Simulation summary

At the DFT-r2SCAN level, an antifluorite lithium selenide(110) slab (d$_{slab}$ = 12.8 Å) (remark: doubtful) shows a computed direct band gap of 3.713 eV.
At the CHGNet 0.3.0 (machine-learned potential) level, In$_{4}$Sb$_{3}$As [P$\bar{4}$3m] shows a volume of 35 Å³ per atom.
According to DFT-PBEsol, Ti$_{6}$Si$_{6}$C$_{11}$As [P3m1] (pair in the middle configuration) has a cell parameter a of 6.463 Å, a cell parameter along the c axis of 16.18 Å and a shortest As–As distance of 4.547 Å.
According to DFT-PBEsol, ScInAl$_{2}$N$_{4}$ [P2/m] has a static dielectric constant of 32.
According to PW91, the (110) surface of TlIn [Imma] (8.4 Å film) has a workfunction of 3.6 eV.
According to DFT-r2SCAN, a Pb substitutional on In (site 1 of 3) in In$_{7}$PAs$_{6}$ [R3] (1-in-14 replacement) has a cell parameter a of 11.44 Å, a cell parameter along the c axis of 10.60 Å, a mean distance between the dopant and its 4 nearest neighbours of 2.781 Å and a volumetric strain based on volume per atom of 1.815 %.
According to PBE+D3(BJ), WMo$_{3}$S$_{2}$Se$_{6}$ [P3m1] has a cell parameter a of 3.244 Å and a cell parameter along the c axis of 25.19 Å.
According to RPBE, the (10$\bar{1}$1) face of indium (In) [R$\bar{3}$m] (d$_{slab}$ = 8.6 Å) (remark: doubtful: it includes the strain energy of another functional's geometry) has a surface energy γ of 0.2 J m-2. Experimentally, In (I4/mmm) has a mean surface energy of 0.63 J/m² (generally measured just below melting point).
According to DFT-PBEsol, the (010) face of InGaAl2P4 [#8] (7.9 Å film) has a surface energy γ of 0.8 J m-2.
At the DFT-r2SCAN level, a two-dimensional (2D) nanosheet of cadmium iodide (CdI$_{2}$) (at an in-plane biaxial strain of +1%) shows an ionization potential of 6.6 eV.
At the r2SCAN+D3(BJ) level, a neutral In monovacancy in Au$_{3}$Ag$_{3}$In$_{2}$ [P2] (supercell of 32 atoms) (remark: doubtful) shows a mean density of states in a window of roughly ±0.4 eV centred on E$_{F}$ of 0.262 states/eV per atom.
According to DFT-PBE, C15 LaRu2 [Fd-3m] has a mean density of states in a window of roughly ±0.4 eV centred on E$_{F}$ of 1.444 states/eV per atom.
According to DFT-r2SCAN, a neutral Ga monovacancy in gallium nitride (GaN) (36-site supercell, μ_N at the N-rich limit) (remark: doubtful: it includes the strain energy of another functional's geometry) has a formation energy of 6.1 eV.
According to vdW-DF-cx, the (11$\bar{2}$0) face of IGZO (InGaZnO$_{4}$) [R3m] (d$_{slab}$ = 4.9 Å) has an electron affinity (EA) of 4.7 eV.
According to LDA (VWN), Li$_{5}$Sn$_{2}$ [R$\bar{3}$m] has a computed band gap of 0.0 eV.
At the rev-vdW-DF2 level, a two-dimensional (2D) nanosheet of WMoTe$_{4}$ [Pmn2$_{1}$] (layer count 2) shows a workfunction of 4.6 eV.
According to DFT-r2SCAN, a neutral H vacancy in TiH [Fm-3m] (54-atom cell) has a mean outward relaxation of the nearest neighbours around the defect of -0.027 Å and a maximum change in position of a host atom of 0.027 Å.
According to LDA+SOC, a two-dimensional (2D) nanosheet of HfSTe [P3m1] (layer count 2) has a mean density of states in a window of roughly ±0.2 eV centred on E$_{F}$ of 0.244 states/eV per atom.
According to DFT-PBEsol, Ir$_{9}$Ag$_{2}$Cu [Pm] has an Ir–neighbour distance averaged over the 12 closest atoms of 2.717 Å.
At the DFT-PBEsol level, a neutral interstitial H atom in β-PdZn [P4/mmm] (supercell of 32 atoms) shows a mean density of states in a window of roughly ±0.4 eV centred on E$_{F}$ of 0.241 states/eV per atom.
According to revPBE+D3(BJ), α-aluminum hydride (remark: doubtful: it includes the strain energy of another functional's geometry) has a formation enthalpy of 0.0 eV per atom. Experiment gives it a formation enthalpy of -11.4 kJ/mol, or -0.0295 eV/atom.
At the rVV10 level, an Y$_{2}$Sc$_{3}$AlN$_{6}$(010) slab [C2/m] (d$_{slab}$ = 9.7 Å) shows a computed band gap of 0.7 eV.
According to RPBE, a PtCuSn$_{2}$(10$\bar{1}$0) slab [P$\bar{3}$m1] (d$_{slab}$ = 14.1 Å) (remark: doubtful: it includes the strain energy of another functional's geometry) has a surface energy γ of 0.7 J m-2.
According to PET-OMAD-S (machine-learned potential), an Ag substitutional on Pt in Mo$_{6}$PtAl [Pm$\bar{3}$] (1-in-4 replacement) has a substitution energy of 2.3 eV.
According to RPBE, a S substitutional on C in HfZr$_{2}$CN$_{2}$ [P$\bar{3}$m1] (1-in-4 replacement) (remark: doubtful: it includes the strain energy of another functional's geometry) has a substitution energy of 0.6 eV.
At the DFT-PBE level, Bi$_{2}$Sb$_{2}$PO$_{4}$Cl [Cm] (remark: doubtful: the cell and its end members may not have kept one structure) shows a mixing energy relative to Bi$_{4}$PO$_{4}$Cl and Sb$_{4}$PO$_{4}$Cl in the C2/m structure of -27.25 meV/atom.
At the PBEsol+D3(BJ) level, zinc silicon nitride (ZnSiN$_{2}$) [P3m1] shows a computed direct band gap of 0.734 eV.
At the PBE+D3(BJ) level, vulcanite (copper monotelluride) shows a mean density of states in a window of roughly ±0.4 eV centred on E$_{F}$ of 0.369 states/eV per atom.
According to HSE06@PBE, the (110) face of tantalum pentoxide (Ta$_{2}$O$_{5}$) [Cmmm] (d$_{slab}$ = 11.1 Å) has a computed direct band gap of 4.668 eV. Measurements on bulk Ta2O5 (Amm2) find a band gap of 4.0 eV (powder, diffuse reflectance).
According to r2SCAN+rVV10, a P substitutional on C (next to 6 Ta) in tetratantalum hafnium pentacarbide (HfTa$_{4}$C$_{5}$) [C2/m] (1-in-15 replacement) has a mean density of states in a window of roughly ±0.4 eV centred on E$_{F}$ of 0.277 states/eV per atom.
According to DFT-r2SCAN, a Zn$_{2}$CdHg$_{3}$Te$_{6}$(010) slab [Cm] (d$_{slab}$ = 13.4 Å) has a surface energy γ of 0.2 J m-2.
According to DFT-PBEsol, a Co$_{2}$GeSi(100) slab [P2$_{1}$] (d$_{slab}$ = 13.4 Å) has a workfunction of 4.6 eV.